We ran HSE06 on orthorhombic ZnOHF (space group #62) and found that its computed band gap is 4.9 eV. In the lab, ZnOHF (Pna21) shows an optical gap of 3.25 eV (298 K, indirect transition assumed in Tauc analysis, UV-Vis Tauc plot). We ran r2SCAN+U on layered VLiO2 (space group #166) and found that its energy of formation is -2.5 eV per atom. When rhombohedral In4HgPd5 (space group #166) is calculated with PBEsol, the density is 11.58 g/cm³ and the states at Fermi level is 0.34 per eV per atom. When NbS2Cl2 (space group C2/m) is calculated with vdW-DF-cx, the computed band gap is 1.4 eV. Experiment gives NbS2Cl2 (C2/m) a band gap of 1.89 eV (single crystal, 298 K, indirect, optical absorption). When orthorhombic NbRbB2O6 (space group #31) is calculated with r2SCAN, the volume is 14 Å³ per atom. Measurements on NbRbB2O6 (Pc) find a volume of 13.71 Å³/atom (diffraction). We ran r2SCAN+rVV10 on monoclinic Al2CuGe2As5 (space group #5) (remark: without LO-TO splitting) and found that its top optical phonon is 366 cm⁻¹. We ran r2SCAN+rVV10, at 0 K, by one route on NaMgBi (space group Cmc21) and found that its spontaneous polarisation is 15.1 μC/cm². We ran HSE06 on calcite-type GaBO3 (space group #167) and found that its static permittivity is 10. When KYTe2 (space group R-3m) is calculated with r2SCAN+rVV10, the density is 4.55 g/cm³, the energy above competing phases is -161 meV/atom and the cohesive energy is 4.23 eV/atom. When CaCl2 (space group Pbcn) is calculated with G₀W₀@r2SCAN, the computed least direct gap by G0W0 with spin-orbit coupling is 8.97 eV and the computed excess of the least direct gap over the band gap by G0W0 with spin-orbit coupling is 0.00 eV. When GeTe (space group I4mm) (start: r²SCAN) is calculated with GW (G₀W₀@r2SCAN), the computed band gap is 0.5 eV. In experiments on GeTe (R3m), the optical gap is 0.5 eV. We ran r2SCAN+rVV10 on tetragonal ThSiSe (space group #139) and found that its volume is 23 Å³ per atom. When orthorhombic TiNd2O2Se3 (space group #20) is calculated with r2SCAN, the energy of formation is -2.6 eV per atom. When tetragonal In4Tl4IrAc2 (space group #123) (wavelength: 633, thickness: 10) is calculated with r2SCAN, from the optical spectrum, the plasma energy of the free electrons is 4.19 eV. We ran HSE06+D3 on 12R-PbI2 and found that its computed band gap is 2.8 eV. Measurements on PbI2 (P-3m1) find a band gap of 2.4 eV. When SrCu2O2 (space group I41/amd) (gap: HSE06, wavelength: 589, thickness: 500) is calculated with an independent-particle absorption spectrum (r2SCAN, shifted to HSE06's gap), the computed height of the onset of absorption above the band gap is 0.01 eV, the refractive index at 589 nm is 2.35 and the birefringence at 589 nm is 0.078. We ran r2SCAN on AgZn (space group P4/mmm) and found that its energy of formation is 0.0 eV per atom. Measurements on AgZn (β-brass (B2), Pm-3m) find a formation enthalpy of -6.27 kJ/mol (298 K). When trigonal AgPrBr4 (space group #143) is calculated with r2SCAN+rVV10 (remark: 4f moments left out), the net moment is 0.0 μB per atom. When monoclinic Tl2Ge2Se5 (space group #15) (temperature: 300) is calculated with Boltzmann equation in r2SCAN+rVV10, the mean lattice thermal conductivity at 300 K by the Boltzmann equation in r2SCAN is 0.29 W/(m K), the lattice thermal conductivity in its worst direction at 300 K by the Boltzmann equation in r2SCAN is 0.26 W/(m K), the ratio of the best direction's lattice thermal conductivity to the worst's at 300 K by the Boltzmann equation in r2SCAN is 1.25, the mean width of the phonons, as a share of their frequency, in r2SCAN with dispersion forces at 300 K is 3.9 % and the share of the lattice thermal conductivity that is tunnelling between modes in r2SCAN with dispersion forces at 300 K is 37 %. We ran r2SCAN on rhombohedral ThGe2O6 (space group #155) and found that its electronic permittivity is 4.50, its lowest optical vibration is 30 cm⁻¹, its highest vibration at Γ, with the longitudinal shift is 838 cm⁻¹ and its width of negative permittivity between 770 and 1250 cm⁻¹ is 0 cm⁻¹. When rock-salt ZrC (space group Fm-3m) is calculated with PBEsol, fully quasi-harmonic, the mean linear thermal expansion at 300 K in the full quasi-harmonic approximation by PBEsol is 5.7 10⁻⁶/K. Experimentally, it has a linear thermal expansion coefficient of 6.7 10⁻⁶/K (face-centred cubic, 293 to 873 K). When orthorhombic Bi2PtBa2 (space group #44) is calculated with r2SCAN, the density is 8.21 g/cm³, the energy above competing phases is 58 meV/atom, the cohesive energy is 3.78 eV/atom and the states at Fermi level is 0.35 per eV per atom. We ran r2SCAN on tetragonal OsCaAsF (space group #129) and found that its density is 8.10 g/cm³, its energy above competing phases is 98 meV/atom, its cohesive energy is 5.36 eV/atom and its states at Fermi level is 0.22 per eV per atom. When monoclinic AuSbTe (space group #15) is calculated with HSE06 with spin-orbit coupling, the valley splitting of the valence edge in HSE06 is 0.000 meV. We ran HSE06 on orthorhombic ZrCuRbTe3 (space group #36) and found that its computed least direct gap is 0.71 eV, its density is 5.45 g/cm³ and its energy above competing phases is -39 meV/atom. We ran r2SCAN on orthorhombic SnSrO3 (space group #62) and found that its mean electron mass is 0.37 electron masses. When monoclinic SrS2C2N2 (space group #15) is calculated with r2SCAN, the density is 2.48 g/cm³, the energy above competing phases is 189 meV/atom and the cohesive energy is 5.16 eV/atom. When Na4CuAuAs2 (space group Pmma) is calculated with r2SCAN+rVV10, the density is 4.89 g/cm³, the energy above competing phases is 20 meV/atom and the cohesive energy is 2.82 eV/atom. When Ca2Ge (space group P63/mmc) is calculated with r2SCAN+rVV10, for the best-conducting or the mean polarisation, the photon energy at which transitions between bands give an ε2 of 1 for the best-conducting or the mean polarisation is 0.35 eV. When orthorhombic SbOF (space group #57) is calculated with the Bethe-Salpeter equation (on r2SCAN's bands), the binding energy of the lowest singlet exciton by the Bethe-Salpeter equation is 0.670 eV, the height of the first bright exciton above the lowest singlet is 316 meV and the height of the lowest singlet exciton above the lowest triplet is 561.2 meV. When orthorhombic Na5As2H (space group #36) is calculated with r2SCAN, the energy of formation is -0.5 eV per atom. When tetragonal AlAgRe (space group #129) is calculated with PBE, from the Fermi surface, the mean plasma frequency is 4.02 eV.